| Formula | Symmetry | experiment | Method | Remark | Energy of formation [eV per atom] |
|---|---|---|---|---|---|
| CoCu₂Ag | P2/m, no. 10 | - | revTPSS | doubtful: it includes the strain energy of another functional's geometry | 0.30 |
| InAg3O2 | Pmma | - | revPBE | - | -0.16 |
| Ru₂SbS | Pmm2, no. 25 | - | GGA-PBEsol | doubtful: it includes the strain energy of another functional's geometry | -0.02 |
| MnFeP₂ | Cc, no. 9 | - | r²SCAN | doubtful: it includes the strain energy of another functional's geometry | -0.46 |
| In₂CTe | R-3m, no. 166 | - | RPBE | doubtful: it includes the strain energy of another functional's geometry | 0.67 |
| magnesium monoxide | P4/nmm, no. 129 | MgO (periclase, Fm-3m): formation enthalpy = -601.24 kJ/mol, or -3.1157 eV/atom (298.15 K) | PBEsol+D3 | - | -2.31 |
| HfPdTe₂S₂ | P2/m, no. 10 | - | LAK | doubtful: it includes the strain energy of another functional's geometry | -0.65 |
| L12 LaSn3 | Pm-3m | formation enthalpy = -242.8 kJ/mol (powder, direct calorimetry) | PBEsol+D3 | - | -0.67 |